First-principles data

Ba3B4O8Cl2 (space group P2/c) | r2SCAN+rVV10 | volume 18 Å³ per atom
half-Heusler MgAgAs | DFT (PBE) | volume 21 Å³ per atom; vs experimental value: volume = 20.25 Å³/atom (diffraction)
K2Al5Sb3O16 (space group P1) | r2SCAN meta-GGA | volume 11 Å³ per atom
NaCo2MnO6 (space group P1) | r2SCAN+U | volume 12 Å³ per atom
Ba2LaRuO6 (space group C2/m) | r2SCAN meta-GGA | volume 16 Å³ per atom; vs experimental value: Ba2LaRuO6 (P-1): volume = 15.59 Å³/atom (diffraction)
USb2 (space group P4/nmm) | r2SCAN meta-GGA | volume 28 Å³ per atom; vs experimental value: volume = 26.59 Å³/atom (diffraction)
MoMnP (space group Pnma) | r2SCAN meta-GGA | volume 14 Å³ per atom
Ca2Si5N8 (space group Cc) | HSE06 hybrid DFT | volume 12 Å³ per atom